HfZr2TaN4 in P-6m2 / PBEsol / density of states N(E) averaged over approximately E_F ± 0.4 eV: 0.320 states/eV per atom
L12 Ni₃Al / PBEsol / density of states N(E) averaged over approximately E_F ± 0.4 eV: 0.951 states/eV per atom / spin polarization near the Fermi level: -24.49 % / highest spin magnetic moment among all atomic sites: 0.252 Bohr magnetons; vs measured: ordered moment = 0.075 μB (cubic Cu3Au type (L1_2), for Ni, magnetisation)
potassium hafnium telluride (KHfTe₂) in R3m, no. 160 / r2SCAN / lattice parameter a: 4.134 Å / c-axis length: 25.26 Å / density: 6.300 g cm⁻³ / mean distance to the closest neighbouring atom: 3.054 Å / average distance between K and its 6 nearest neighbours: 3.469 Å
cesium gold hydride (Cs₂AuH₅) in I4mm, no. 107 / HSE06 / ΔE_f: -0.2 eV per atom
BaNi₂P₂O₈ in R3̄, no. 148 / r2SCAN / magnetic moment per atom: 0.3 μB/atom
BaYP2O8 in P-3m1, Cl substituting for O (1-fold site), 1 in 24 / HSEsol / density of states N(E) averaged over approximately E_F ± 0.4 eV: 0.473 states/eV per atom
Y₃Rh₂AuIn₃ intermetallic in P31m, no. 157 / PBEsol / density of states N(E) averaged over approximately E_F ± 0.4 eV: 0.629 states/eV per atom
magnesium lanthanum nickel silicide (MgLaNi₂Si₂) in P3̄m1, no. 164, Mg_La⁰, 24-atom simulation cell, with respect to the elemental phases / LDA (remark: doubtful: it includes the strain energy of another functional's geometry) / formation energy: 2.7 eV